According to PET-OMat-S (machine-learned potential), Ru$_{3}$CrV$_{4}$ [P4/mmm] has an average volume per atom of 13.2 Å^3/atom.
At the DFT (r2SCAN) level, Cs2GeCl3Br [I4mm] shows an average volume per atom of 35.3 Å^3/atom.
According to DFT (r2SCAN), Cu$_{3}$Se$_{2}$ [R32] has an average volume per atom of 16.8 Å^3/atom. Experiment gives Cu3Se2 (P-421m) a volume of 17.56 Å³/atom (diffraction).
At the DFT (r2SCAN) level, Bi$_{3}$La$_{6}$PTe$_{2}$ [C2/m] shows an average volume per atom of 34.4 Å^3/atom.
At the vdW-DF-C09 level, AlZn$_{2}$AgSe$_{4}$ [Pm] shows an average volume per atom of 24.1 Å^3/atom.
At the DFT (r2SCAN) level, In$_{2}$B$_{2}$P$_{3}$As [P3m1] shows an average volume per atom of 18.0 Å^3/atom.
At the DFT (r2SCAN) level, Ca4Se3 [R-3m] shows an average volume per atom of 29.0 Å^3/atom.
At the hybrid DFT (HSE06) level, Au$_{5}$Os$_{4}$ [I4/mmm] shows an average volume per atom of 15.9 Å^3/atom.